formula; space group; case; expt.; theory; remark; result
GaAl3N4; Cm; -; -; r2SCAN; -; "lattice parameter a 11.44 Å; cell parameter along the b axis 3.125 Å; cell parameter along the c axis 5.410 Å; crystallographic density D_x 4.029 g cm⁻³; average nearest-neighbor distance 1.894 Å; angle between the a and c axes of the conventional cell 118.2 °"
YIr2Si2; I4/mmm; -; YIr2Si2 (P4/nmm): volume 16.12 Å³/atom (293 K, diffraction); SevenNet-0 (machine-learned potential); -; mean atomic volume 16.7 Å3/atom
wurtzite zinc telluride; -; -; ZnTe (F-43m): bulk modulus 51 GPa; LDA; -; bulk modulus B_0 55 GPa
TaSiC2; P3m1; -; -; AM05; -; D(E) averaged from about 0.4 eV below to about 0.4 eV above E_F 0.313 states/eV per atom
GaInO3; P63/mmc; -; GaInO3 (β-Ga2O3 type, C2/m): band gap 3.3 eV (approximate); HSE06; -; calculated E_g (direct) 3.157 eV
zinc-blende CdSe; F-43m; -; -; PBEsol; -; energy relative to wurtzite -0.63 meV/atom
ordered AlP0.5As0.5; P-4m2; -; -; PBE; without LO-TO splitting; highest Γ-point phonon frequency 430 cm-1
Li4Cd2PbGeS8; Pm; at 0.5 GPa; -; PBEsol; -; mean atomic volume 21.6 Å3/atom
Cu2GaInO4; P-3m1; -; -; PBEsol; -; "G_VRH 43.63 GPa; Hill-averaged Young's modulus 119.0 GPa; elastic tensor component C11 188.3 GPa; elastic tensor component C12 86.35 GPa; elastic tensor component C13 110.8 GPa"
MgLaScO4; I4mm; -; -; r2SCAN; -; E_f -3.30 eV atom⁻¹
Ti3Mn12Sn; Cm; -; -; PBE; -; "lattice parameter a 8.311 Å; cell parameter along the b axis 5.854 Å; cell parameter along the c axis 8.229 Å; angle between the a and c axes of the conventional cell 90.40 °"
M'-LuTaO4; P2/c; +1.5% uniaxial strain along [010]; -; PBEsol; -; "reciprocal of the direction-averaged inverse hole effective mass 2.224 m₀; E(ε) − E(0) 0.706 meV/atom; uniaxial stress (+ tensile, − compressive) 1.502 GPa"
Ti2CrN3; P-3m1; -; -; WC; -; "D(E) averaged from about 0.2 eV below to about 0.2 eV above E_F 0.487 states/eV per atom; spin polarization near the Fermi level 17.84 %; largest local magnetic moment (spin contribution) 2.265 Bohr magnetons"
PtNi3Si4; Cmc21; +0.8% uniaxial strain along [010]; -; PET-OMAD-S (machine-learned potential); -; mean atomic volume 12.7 Å3/atom
GeTi3O8; P312; -1.5% uniaxial strain along [0001]; -; rigid-ion Morse (force field); doubtful; "E(ε) − E(0) 1.770 meV/atom; uniaxial stress (+ tensile, − compressive) -1.680 GPa"
In2GaAlS6; P-6m2; -; -; PBEsol; -; "lattice parameter a 3.947 Å; cell parameter along the c axis 15.30 Å; crystallographic density D_x 4.171 g cm⁻³; average nearest-neighbor distance 2.429 Å; minimum first-shell distance around Ga 2.279 Å; maximum first-shell Ga–neighbour separation r_max 2.500 Å"
ordered SnS0.25Se0.25Te0.5; C2/m; -; -; SevenNet-0 (machine-learned potential); -; E_f -0.37 eV atom⁻¹
α-quartz silicon dioxide; P3221; -2% biaxial strain in the (0001) plane; -; PET-MAD-S 1.6 (machine-learned potential); -; "E(ε) − E(0) 2.909 meV/atom; mean in-plane stress σ_∥ (positive = tensile) -1.891 GPa"
CuMnSb; I-4m2; +1% uniaxial strain along [001]; -; PBEsol; -; mean atomic volume 17.9 Å3/atom
ordered SnS1.5Te0.5; Ima2; +1.5% shear strain between [100] and [001]; -; PBE; -; calculated energy gap 0.00 eV
GeSiN2O; Cc; +3% biaxial strain in the (010) plane; -; PBEsol; -; average electron effective mass 0.41 m₀
Mg2ZnO3; P-3m1; +1% biaxial strain in the (0001) plane; -; PBEsol; doubtful; reciprocal of the direction-averaged inverse hole effective mass 1.994 m₀
Ti3Nb2Al3; P63/mcm; +1.5% biaxial strain in the (10-10) plane; -; vdW-DF-C09; -; calculated energy gap 0.00 eV
PdAl2; Fm-3m; -; -; PBE; -; "D(E) averaged from about 0.2 eV below to about 0.2 eV above E_F 0.390 states/eV per atom; average electron speed at the Fermi level 10.52 10⁵ m/s; G_VRH 33.50 GPa; Hill-averaged Young's modulus 91.23 GPa; elastic tensor component C11 147.0 GPa; elastic tensor component C12 91.52 GPa"
moissanite-6H (silicon carbide); -; started as P63mc; SiC (3C (zinc blende), F-43m): highest zone-centre phonon 797.5 cm⁻¹ (292 K, FTIR reflectance); PBEsol; without LO-TO splitting; highest Γ-point phonon frequency 931 cm-1
ordered Si0.5Ge0.5; P3m1; +2% uniaxial strain along [0001], other dimensions held; -; PBE; -; "E(ε) − E(0) 4.169 meV/atom; uniaxial stress (+ tensile, − compressive) 3.112 GPa"
Ga2AlSb3; Imm2; -; -; PBE; -; "lattice parameter a 4.403 Å; cell parameter along the b axis 13.19 Å; cell parameter along the c axis 6.207 Å; crystallographic density D_x 4.899 g cm⁻³; average nearest-neighbor distance 2.690 Å"
ordered W0.5Mo0.5Se0.5Te1.5; P3m1; -; -; r2SCAN; -; calculated energy gap 0.78 eV
ordered Hf0.5Zr0.5SnS4; -; isolated sheet; -; PBEsol; -; ionization potential (IP) 6.56 eV
SrHfCu10; P6/mmm; +0.75% biaxial strain in the (10-10) plane; -; LDA; -; mean atomic volume 13.6 Å3/atom
ordered In0.8Al0.2Sb; R3m; -; -; vdW-DF; -; E_f -0.17 eV atom⁻¹
SnGa4Se7; Pc; -0.5% uniaxial strain along [001]; unstrained SnGa4Se7 (Pc): volume 26.25 Å³/atom (293 K, diffraction); PET-OMAD-S (machine-learned potential); -; mean atomic volume 26.1 Å3/atom